DFT (r2SCAN) run on PtNi3GeSi3 [Pm, #6], (001) plane strained biaxially by +0.8% finished: D(E) averaged from about 0.2 eV below to about 0.2 eV above E_F = 0.295 states/eV per atom
PBE+D3 run on Al2PSb [R3m, #160], 0.5 GPa finished: lowest zone-centre optic mode frequency (negative when imaginary) = 71.13 1/cm
r2SCAN+rVV10 run on disilver telluride [Cmce, #64] finished: volume = 23.4 Å3/atom [experiment: Ag2Te (P21/c): volume = 22.58 Å³/atom (295 K, diffraction)]
DFT-PBEsol run on A15 trichromium silicide, [110]–[001] shear strain: +2.25% finished: D(E) averaged from about 0.2 eV below to about 0.2 eV above E_F = 0.683 states/eV per atom, strain energy = 2.754 meV per atom, shear stress = 3.505 GPa
DFT-PBE run on calcium dibromide, nanosheet, lattice parameters set to PbBr2 values finished: calculated energy gap = 4.90 eV
DFT-PBEsol run on Na2CO3 [C2/m], +1.5% biaxial strain in the (001) plane (remark: doubtful) finished: m_h* (harmonic average over directions) = 3.247 m₀
rev-vdW-DF2 run on CdZnSSe [P-6m2] finished: ρ = 4.533 g cm⁻³, mean nearest-neighbor separation = 2.475 Å, lattice constant a = 4.140 Å, c-axis lattice parameter = 14.26 Å, Cd-site bond length averaged over the 3 nearest neighbours = 2.467 Å
rigid-ion Morse (force field) run on cubic barium metastannate, [110] axis strained uniaxially by -0.75% (remark: without LO-TO splitting) finished: highest Γ-point phonon frequency = 679 1/cm [experiment: BaSnO3 (cubic perovskite, Pm-3m): highest zone-centre phonon = 723 cm⁻¹ (single crystal, LO3 mode, flux-grown, far-IR spectroscopy)]
DFT (r2SCAN) run on SnSc2Te4 [I-4m2] finished: volume = 31.3 Å3/atom
DFT-PBE run on hafnium tin oxide HfSnO4 [P-4m2, #115] finished: calculated smallest valence-to-conduction band gap at the same k-point = 1.886 eV
GFN1-xTB (tight binding) run on Mo2S3Se [P3m1, #156] (remark: doubtful: it relaxed to a cell whose proportions differ from the given one's by over 8%) finished: volume = 18.5 Å3/atom
DFT (r2SCAN) run on Ba2LaSbO6 [R-3, #148] (remark: doubtful) finished: m_h* (harmonic average over directions) = 7.073 m₀
SevenNet-l3i5 (machine-learned potential) run on molybdenum chromium germanide MoCr2Ge6 [C222, #21] finished: ΔE_f = -0.01 eV/atom
DFT-PBE run on corundum-type divanadium trioxide [R-3c, #167], [1-100] axis strained uniaxially by +2% finished: net magnetic moment μ = 0.00 μB per atom
RPBE run on Hf3Zr3N4O6 [Cm, #8], [010] axis strained uniaxially by +3% finished: calculated smallest valence-to-conduction band gap at the same k-point = 2.990 eV
MEAM (force field) run on rocksalt titanium(III) nitride [Fm-3m, #225], +1.5% strain along [111], no Poisson relaxation (remark: without LO-TO splitting) finished: highest Γ-point phonon frequency = 534 1/cm
DFT-PBE run on Zr2NTe [Pmm2, #25], (100) plane strained biaxially by -3% finished: d_max from Zr to its first coordination shell = 2.456 Å, strain perpendicular to the (100) plane = 1.148 %
DFT-PBE run on potassium lithium vanadium fluoride KLiVF6 [F-43m, #216] finished: volume = 14.2 Å3/atom
DFT-PBE run on indium tantalum chloride InTaCl8 [P2, #3] finished: calculated energy gap = 2.60 eV
SevenNet-0 (machine-learned potential) run on Zr2CO [R-3m, #166] finished: volume = 12.7 Å3/atom
DFT-PBE run on cadmium phosphide CdP [Pbca, #61] finished: volume = 22.0 Å3/atom
DFT (r2SCAN) run on strontium hafnium tin oxide Sr2HfSnO6 [P4/mmm, #123], 4 GPa finished: m_e* = 0.34 m₀
DFT-PBEsol run on titanium niobium vanadium oxide Ti2NbVO8 [Pmmm, #47] finished: net magnetic moment μ = 0.13 μB per atom
r2SCAN+rVV10 run on anhydrite (CaSO4) [Cmcm], +1% biaxial strain in the (100) plane finished: calculated energy gap = 6.69 eV